Formula; Space group; System; Theory; Remark; Result; experiment
Pb3CdSeTe3; Cm; -; GFN1-xTB (tight binding); -; lowest optical phonon frequency at Γ (imaginary shown as negative) 55.08 1/cm; -
Sn3CuAgPd7; Imm2; -; MACE-MPA-0 (machine-learned potential); -; incompressibility 124 GPa; -
UGeO4; I41/amd; -; SevenNet-l3i5 (machine-learned potential); -; "G_VRH 51.56 GPa; Young's modulus (Voigt–Reuss–Hill average) 138.7 GPa; elastic stiffness c11 241.4 GPa; elastic stiffness c12 67.34 GPa; elastic stiffness c13 113.0 GPa; elastic stiffness c33 290.7 GPa"; -
AlPO2Se2; P1; -; HSE06; -; "vt (polycrystal) 2.444 km/s; Debye temperature (elastic) 288.1 K"; -
Al2IrCrO8; Cmmm; on the lattice of Sc2IrCrO8; HSE06; -; largest single-site spin moment (m_max) 2.228 μB; -
Sn6CuLa2; Amm2; (001) plane strained biaxially by +3%; r2SCAN-L; -; mean density of states in a window of roughly ±0.2 eV centred on EF 0.327 states/eV per atom; -
TaNaI6; C2/m; (010) plane strained biaxially by -2%; r2SCAN+D3(BJ); -; "strain energy per atom 3.535 meV/atom; mean biaxial stress (tension positive) -0.753 GPa"; -
SrGeN2O8; C2/m; -; MACE-MPA-0 (machine-learned potential); -; lowest optical phonon frequency at Γ (imaginary shown as negative) -313.1 1/cm; -
Hf3Ta3Si4; Amm2; +1% uniaxial strain along [100]; PBEsol; -; "mean density of states in a window of roughly ±0.2 eV centred on EF 0.306 states/eV per atom; strain energy per atom 0.902 meV/atom; uniaxial stress σ (positive in tension) 1.939 GPa"; -
MgRh6Pt; C2/m; -; PBEsol; -; formation energy per atom -0.11 eV/atom; -
WTaC2; Imm2; -; PBEsol; -; formation energy per atom -0.24 eV/atom; -
VZnCd2Pb3; C2/m; -; r2SCAN; not the ground state; formation energy per atom 0.28 eV/atom; -
CaLu2O4; Fd-3m; -; PBEsol; -; cell volume per atom 14.7 A^3/atom; CaLu2O4 (Pnma): volume 13.29 Å³/atom (diffraction)
carbon dioxide-III; -; -; TASK; -; average electron effective mass 2.05 mₑ; -
L12 Ni3Pt; Pm-3m; (111) in-plane biaxial strain of +2%, no out-of-plane cell relaxation; PBEsol; -; net magnetic moment μ 0.61 μB/atom; "unstrained Ni3Pt (Cu3Au type (L1_2), ordered, Pm-3m): saturation moment per atom 0.38 μB (annealed, ordered; extrapolated to 0 K)"
C4H3F2N; Pbca; at 3 GPa; vdW-DF3-opt1; -; directionally averaged hole effective mass (harmonic mean) 1.740 mₑ; -
KRbO6; C2/m; -; MACE-MPA-0 (machine-learned potential); doubtful: it relaxed to a cell whose proportions differ from the given one's by over 8%; formation energy per atom -0.87 eV/atom; -
ZrSnSSe3; Cm; +1.6% biaxial strain in the (100) plane, other dimensions held; v2-sregTM; -; mean density of states in a window of roughly ±0.2 eV centred on EF 0.177 states/eV per atom; -
Hg6ZnTe7; R3m; -; PET-OMAD-S (machine-learned potential); -; incompressibility 41 GPa; -
KSbSeTe; R3m; -; r2SCAN; -; formation energy per atom -0.70 eV/atom; -
InSbS2; C2/m; -; r2SCAN; doubtful; directionally averaged hole effective mass (harmonic mean) 0.313 mₑ; -
PbSrBa2Te4; P2/m; -; N12; -; lowest optical phonon frequency at Γ (imaginary shown as negative) 31.80 1/cm; -
Ni5V; C2/m; -; r2SCAN; -; mean density of states in a window of roughly ±0.2 eV centred on EF 0.986 states/eV per atom; -
Li3NiBa2Si2; P3m1; -; r2SCAN+rVV10; -; cell volume per atom 22.3 A^3/atom; -
ZnMn; P4/mmm; constrained to the MnAl lattice; PBEsol; -; "elastic stiffness c12 55.68 GPa; elastic stiffness c13 113.3 GPa; elastic stiffness c33 136.8 GPa; elastic stiffness c44 117.7 GPa; largest single-site spin moment (m_max) 2.868 μB; Poisson's ratio (Voigt–Reuss–Hill average) 0.306"; unstrained Mn0.50Zn0.50 (alloy, β1, CsCl type, Pm-3m): ordered moment 3.4 μB (for Mn, canted, total Mn moment, neutron diffraction)
Ni2Pt2Co3Mo; P-4m2; 4 GPa; LDA; -; net magnetic moment μ 0.57 μB/atom; -
Pt2FeTa; I4/mmm; spin spiral with a rotation angle of 120°; WC; -; theoretical VBM–CBM gap 0.00 eV; -
CdCN2 (cadmium carbodiimide); I-42d; -; PBEsol; -; "lowest optical phonon frequency at Γ (imaginary shown as negative) 28.66 1/cm; direction-averaged optical dielectric constant 3.479; static refractive index n(0) averaged over directions 1.865; birefringence (ne − no) 0.413"; -
In3Pd2Hf3; P-62m; -; PET-MAD-S 1.6 (machine-learned potential); -; formation energy per atom -0.53 eV/atom; -
Pd2Rh7Ni; C2; (001) plane strained biaxially by +1.6%; PET-OMat-S (machine-learned potential); -; "strain energy per atom 9.217 meV/atom; mean biaxial stress (tension positive) 6.338 GPa"; -
Pd3Cu5Co; Imm2; 20 GPa; r2SCAN; doubtful: the run may have ended in a false, metastable or unconverged electronic or spin state; net magnetic moment μ 0.26 μB/atom; -
MoW4Nb2Ta; R-3m; -; GAM; -; mean density of states in a window of roughly ±0.2 eV centred on EF 0.576 states/eV per atom; -